Simulation summary

crystal, symmetry, case, theory, remark, result, measured
Be2Hg2STe3, Pmm2, -, PBEsol, -, computed E_g (direct) 0.232 eV, -
Al4C2SSe, I-4, -, r2SCAN, -, computed E_g (direct) 1.865 eV, -
Na2MgZnSb2, P-4m2, -, PBEsol, -, atomic volume 26.0 Å^3/atom, -
Pb2Hg4Se3S3, P1, +1% biaxial strain in the (001) plane, evGW0@r2SCAN, -, computed E_g (direct) 2.185 eV, -
magnesium lutetium hafnium oxide (MgLu2HfO6), R-3, -, LDA, -, m_e* 0.48 m₀, -
V-Mo-Cu-Al compound VMoCu2Al2, P4mm, -, PET-MAD-S 1.6 (machine-learned potential), -, atomic volume 13.6 Å^3/atom, -
SnB2TiO6, R-3, +0.8% biaxial strain in the (11-20) plane, HISS, -, computed band gap E_g 3.71 eV, -
Be2Cd3SeS4, Cm, -, PET-MAD-S 1.6 (machine-learned potential), without LO-TO splitting, highest-frequency Γ mode without LO–TO splitting 560 cm⁻¹, -
rubidium barium thorium sulfide (Rb2BaThS4), P2/m, -, PBEsol, doubtful, orientationally averaged effective hole mass (harmonic average) 1.008 m₀, -
barium lutetium oxide (Ba3Lu4O9), R32, +3.6% shear strain between [11-20] and [1-100], r2SCAN, -, strain-induced change in total energy 4.061 meV per atom; τ_shear 2.238 GPa, -
yttrium scandium gallium nitride (Y2ScGaN4), Pmmm, -, r2SCAN, -, m_e* 0.23 m₀, -
magnesium cyanamide, P6_3/mmc, +2.25% shear strain between [1-100] and [11-20], GLLB-SC, -, computed band gap E_g 6.03 eV, -
Li2Be2PAs, P4mm, -, HSEsol, -, atomic volume 13.4 Å^3/atom, -
magnesium cadmium mercury oxide (MgCd3HgO5), P1, -, MACE-MPA-0 (machine-learned potential), -, VRH shear modulus G 20.80 GPa; modulus of elasticity (Hill average) 58.11 GPa; maximum phonon frequency at Γ (simulation cell) 475.0 cm⁻¹; ν (Hill average) 0.397; v_L (polycrystal) 4.296 km s⁻¹; transverse acoustic velocity v_T in polycrystalline form 1.777 km s⁻¹, -
Nb6Cd3Ag, Amm2, -, PET-MAD-S 1.6 (machine-learned potential), -, atomic volume 18.7 Å^3/atom, -
barium mercury germanide (Ba2HgGe), Fm-3m, on the lattice of Sr2HgGe, LDA, -, density of states within about 0.2 eV of the Fermi energy 0.163 states/eV per atom; Fermi-surface average of v_F 4.120 10⁵ m/s, -
scandium gallium aluminum nitride (ScGaAl2N4), P2/m, -, r2SCAN, -, orientationally averaged effective hole mass (harmonic average) 0.543 m₀, -
Ba2SeTe, P4/mmm, -, PBEsol, without LO-TO splitting, highest-frequency Γ mode without LO–TO splitting 123 cm⁻¹, -
potassium sodium thallium iodide (K2NaTlI4), P2/m, -, HSE06, -, computed band gap E_g 4.13 eV, -
V-Ru-Pd compound V6RuPd, Pm-3, -, SevenNet-0 (machine-learned potential), without LO-TO splitting, highest-frequency Γ mode without LO–TO splitting 252 cm⁻¹, -
Zr-Au-In compound ZrAuIn, F-43m, -, PBEsol on HSE06 bands + SOC, doubtful, hole mobility μ_h at 300 K (averaged over directions) 68.94 cm²/(V s), -
CoSn, P21/m, -, PET-OMat-S (machine-learned potential), -, E_f 0.05 eV atom⁻¹, "CoSn (P6/mmm): formation enthalpy = -7 kcal/mol, or -0.152 eV/atom (298 K)"
rock-salt gallium antimonide, -, -, PBEsol, -, E_f 0.03 eV atom⁻¹, GaSb (F-43m): formation enthalpy = -41.9 kJ/mol
KLi2PO3S, Cm, -, SevenNet-l3i5 (machine-learned potential), without LO-TO splitting, highest-frequency Γ mode without LO–TO splitting 1004 cm⁻¹, -
Cu2CdGeSSe3, Cm, at 1 GPa, r2SCAN, -, a 8.018 angstrom; b-axis lattice constant 8.040 angstrom; c lattice constant 6.725 angstrom; D_calc 5.510 g/cm^3; mean nearest-neighbour (NN) spacing 2.345 angstrom; shortest bond length from S to its first coordination sphere 2.256 angstrom, -
francium silver copper selenide (FrAgCu2Se2), C2/m, -1% biaxial strain in the (010) plane, HSE06, -, computed E_g (direct) 2.719 eV, -
TiSnO4, Cmmm, -, r2SCAN, -, computed band gap E_g 2.21 eV, -
Zr-Co-Ga compound ZrCoGa5, P4/mmm, -, r2SCAN, -, resistivity ρ at 300 K 16.9 μΩ-cm, -
B2NP, Pmn2_1, -, r2SCAN, -, E_f -0.36 eV atom⁻¹, -
sodium aluminum gallium selenide (Na2AlGaSe4), I-42m, -, r2SCAN+D3(BJ)-ATM, -, E_f -1.11 eV atom⁻¹, -
Pb3SnS2Se2, Cmmm, at 2 GPa, PBEsol, -, minimum optical phonon frequency ω_min at the Γ point (imaginary modes negative) -41.95 cm⁻¹, -
Ti-Cu-Al compound TiCuAl4, Amm2, -, rMS-RPBEl, -, density of states within about 0.2 eV of the Fermi energy 0.333 states/eV per atom, -